First-principles data

Crystal & Symmetry & System & Method & Remark & Result & experimental value \\
\hline
trigonal Rh₉TiV₂ & P3̄m1, trigonal & - & HSE & without LO-TO splitting & highest-frequency Γ mode without LO–TO splitting 286 cm^-1 & - \\
Ba2TiSnSe6 & Fm-3m & - & HSE & - & modulus of rigidity (Hill average) 24.46 GPa; E_Hill 64.10 GPa; C11 88.53 GPa; C12 40.21 GPa; C44 24.66 GPa; ν_VRH 0.310 & - \\
trigonal MoSSe₃Ti & P3m1, trigonal & - & LDA & - & V/N 19.2 Å3/atom & - \\
TiRhPdCu & Pmmm & - & GGA-PBEsol & - & softest optical mode frequency at q = 0 (negative if unstable) 142.7 cm^-1; electron-phonon mass enhancement parameter λ 0.091; electron mean free path (EMFP) at room temperature 28.33 nm & - \\
CsNO3 & Pmmn & +2% biaxial strain in the (100) plane & r²SCAN0 & - & calculated VBM–CBM gap 6.34 eV & - \\
tetragonal CaSi₃Zn₄ & P4/mmm, tetragonal & - & PET-OMat-S (machine-learned potential) & - & V/N 18.0 Å3/atom & - \\
orthorhombic AsAuIn₄Sb₄ & Imm2, orthorhombic & - & LDA & - & calculated VBM–CBM gap 0.00 eV & - \\
monoclinic Br₆K₃Lu & C2/m, monoclinic & - & r²SCAN+D3(BJ)-ATM & - & calculated lowest direct band-gap energy E_dir 5.080 eV & - \\
trigonal Al₃BiInP₃ & P3m1, trigonal & - & PET-OMat-S (machine-learned potential) & - & ΔH_f -0.26 eV/atom & - \\
CaPdCuZn & R3m & - & GGA-PBEsol & - & C13 24.09 GPa; C33 72.01 GPa; C44 17.33 GPa; unscreened plasma energy averaged over polarisation directions 6.262 eV; unscreened plasma energy in the basal plane 6.914 eV; unscreened plasma frequency along c 4.693 eV & - \\
tetragonal Cs₂I₂K₂O & I4/mmm, tetragonal & - & MACE-MPA-0 (machine-learned potential) & - & bulk modulus B_0 11 GPa & - \\
AgPb2Br5 & C2/c & - & HSE & - & calculated lowest direct band-gap energy E_dir 3.076 eV & - \\
tetragonal AlBTaTi₂ & P4/mmm, tetragonal & - & LDA & without LO-TO splitting & highest-frequency Γ mode without LO–TO splitting 758 cm^-1 & - \\
orthorhombic ClCs₂F₃Pd & Amm2, orthorhombic & - & r²SCAN & - & V/N 26.2 Å3/atom & - \\
M'-LuO₄Ta & - & - & r²SCAN & - & V/N 12.0 Å3/atom & volume = 11.92 Å³/atom (diffraction) \\
hexagonal Hf₂InN & P6₃/mmc, hexagonal & - & GGA-PBEsol & - & C33 255.7 GPa; C44 103.0 GPa; ν_VRH 0.245; polycrystalline longitudinal sound velocity 4.827 km s⁻¹; transverse wave speed c_T in a polycrystalline solid 2.805 km s⁻¹; θ_D^el 364.7 K & - \\